First-principles data

Formula; Space group; Theory; Remark; Result; experiment
tetragonal Fe4GeSi4; P4mm; DFT-r2SCAN; -; "maximum magnetic moment on an individual atom 0.46 μ_B; magnetic polarization J 0.00 T; absolute spin polarisation at the Fermi level 0.00 %; ferromagnetic stabilization energy relative to the lowest competing magnetic order -5 meV per magnetic atom"; -
CoHfS3; C2/m; r²SCAN+rVV10; -; "maximum magnetic moment on an individual atom 2.30 μ_B; magnetic polarization J 0.00 T; ferromagnetic stabilization energy relative to the lowest competing magnetic order -46 meV per magnetic atom"; -
tetragonal CuSrO2; P4_2/mmc; DFT-HSE06; -; "maximum magnetic moment on an individual atom 0.62 μ_B; magnetic polarization J 0.00 T"; -
monoclinic OsNa2F7; P2_1/c; DFT-r2SCAN; the magnetic order is undecided; "maximum magnetic moment on an individual atom 0.49 μ_B; magnetic polarization J 0.05 T; ferromagnetic stabilization energy relative to the lowest competing magnetic order 0.0 meV per magnetic atom"; -
orthorhombic NiYCaF7; Pnma; r²SCAN+U; the magnetic order is undecided; "maximum magnetic moment on an individual atom 1.75 μ_B; magnetic polarization J 0.00 T; ferromagnetic stabilization energy relative to the lowest competing magnetic order 0.0 meV per magnetic atom"; -
tetragonal Fe4Mn4C; I4/mmm; DFT-r2SCAN; -; "maximum magnetic moment on an individual atom 3.92 μ_B; magnetic polarization J 0.47 T; absolute spin polarisation at the Fermi level 74 %; ferromagnetic stabilization energy relative to the lowest competing magnetic order -83.3 meV per magnetic atom"; -
L21 AlTiCo2; -; DFT-PBEsol; -; "maximum magnetic moment on an individual atom 0.57 μ_B; magnetic polarization J 0.24 T; absolute spin polarisation at the Fermi level 69 %; ferromagnetic stabilization energy relative to the lowest competing magnetic order 9 meV per magnetic atom"; ordered moment 0.35 μB (for Co), saturation moment per atom 0.185 μB
orthorhombic CoSrO2; Pca2_1; DFT-r2SCAN; -; "maximum magnetic moment on an individual atom 2.27 μ_B; magnetic polarization J 0.00 T; ferromagnetic stabilization energy relative to the lowest competing magnetic order -54 meV per magnetic atom"; -
monoclinic Ga5Ti3Ba; P2_1/m; DFT-r2SCAN; the magnetic order is undecided; "maximum magnetic moment on an individual atom 0.78 μ_B; magnetic polarization J 0.03 T; absolute spin polarisation at the Fermi level 5 %; ferromagnetic stabilization energy relative to the lowest competing magnetic order 0.0 meV per magnetic atom"; -
orthorhombic WSc2O5; Pmm2; DFT-r2SCAN; -; "maximum magnetic moment on an individual atom 0.43 μ_B; magnetic polarization J 0.00 T; absolute spin polarisation at the Fermi level 0.00 %; ferromagnetic stabilization energy relative to the lowest competing magnetic order -146 meV per magnetic atom"; -
Ti3CoB; Pm-3m; DFT-r2SCAN; -; "maximum magnetic moment on an individual atom 2.05 μ_B; magnetic polarization J 0.29 T; absolute spin polarisation at the Fermi level 7 %; ferromagnetic stabilization energy relative to the lowest competing magnetic order 47 meV per magnetic atom"; -
hexagonal Mn2TaTiGe2; P-62m; DFT-r2SCAN; -; "maximum magnetic moment on an individual atom 3.27 μ_B; magnetic polarization J 0.71 T; absolute spin polarisation at the Fermi level 15 %; ferromagnetic stabilization energy relative to the lowest competing magnetic order 6 meV per magnetic atom"; -
rhombohedral Ir2SiO7; R-3m; r²SCAN+rVV10; -; "maximum magnetic moment on an individual atom 0.74 μ_B; magnetic polarization J 0.00 T; ferromagnetic stabilization energy relative to the lowest competing magnetic order -3 meV per magnetic atom"; -
CuFeRh2O5; Cmcm; r²SCAN+U; the magnetic order is undecided; "maximum magnetic moment on an individual atom 3.41 μ_B; magnetic polarization J 0.41 T; absolute spin polarisation at the Fermi level 16 %; ferromagnetic stabilization energy relative to the lowest competing magnetic order -17 meV per magnetic atom"; -
Ti4Mn2Ge5; Ibam; DFT-r2SCAN; -; "maximum magnetic moment on an individual atom 2.97 μ_B; magnetic polarization J 0.00 T; absolute spin polarisation at the Fermi level 0.00 %; ferromagnetic stabilization energy relative to the lowest competing magnetic order -60 meV per magnetic atom"; -
monoclinic Cm2ZrO5; C2/c; DFT-r2SCAN; -; "maximum magnetic moment on an individual atom 6.28 μ_B; magnetic polarization J 0.00 T; ferromagnetic stabilization energy relative to the lowest competing magnetic order -14 meV per magnetic atom"; -
trigonal In9Pd5Co; P31m; DFT-r2SCAN; -; "maximum magnetic moment on an individual atom 1.02 μ_B; magnetic polarization J 0.00 T; absolute spin polarisation at the Fermi level 0.00 %; ferromagnetic stabilization energy relative to the lowest competing magnetic order -13 meV per magnetic atom"; -
Zr3Fe3Ga2Si; P-62m; DFT-r2SCAN; -; "maximum magnetic moment on an individual atom 2.46 μ_B; magnetic polarization J 0.00 T; absolute spin polarisation at the Fermi level 0.00 %; ferromagnetic stabilization energy relative to the lowest competing magnetic order -5 meV per magnetic atom"; -
tetragonal MoYSe3; P4/mmm; r²SCAN+rVV10; -; "maximum magnetic moment on an individual atom 1.92 μ_B; magnetic polarization J 0.00 T; absolute spin polarisation at the Fermi level 0.00 %; ferromagnetic stabilization energy relative to the lowest competing magnetic order -150 meV per magnetic atom"; -
cubic Na3CoC2O6Cl; Fd-3; r²SCAN+U; -; "maximum magnetic moment on an individual atom 2.65 μ_B; magnetic polarization J 0.00 T; ferromagnetic stabilization energy relative to the lowest competing magnetic order -3 meV per magnetic atom"; -
tetragonal Ni4Mg11YbO16; I4/mmm; DFT-r2SCAN; -; "maximum magnetic moment on an individual atom 1.50 μ_B; magnetic polarization J 0.00 T; absolute spin polarisation at the Fermi level 0.00 %; ferromagnetic stabilization energy relative to the lowest competing magnetic order -144 meV per magnetic atom"; -
trigonal TiYN; P-3; DFT-r2SCAN; the magnetic order is undecided; "maximum magnetic moment on an individual atom 0.21 μ_B; magnetic polarization J 0.04 T; absolute spin polarisation at the Fermi level 18 %; ferromagnetic stabilization energy relative to the lowest competing magnetic order -3 meV per magnetic atom"; -
monoclinic CoAgCaF6; P2_1/c; r²SCAN+U; the magnetic order is undecided; "maximum magnetic moment on an individual atom 3.10 μ_B; magnetic polarization J 0.00 T; ferromagnetic stabilization energy relative to the lowest competing magnetic order 0.0 meV per magnetic atom"; -
Mn7Ge; Imm2; DFT-r2SCAN; -; "maximum magnetic moment on an individual atom 3.61 μ_B; magnetic polarization J 0.00 T; absolute spin polarisation at the Fermi level 0.00 %"; -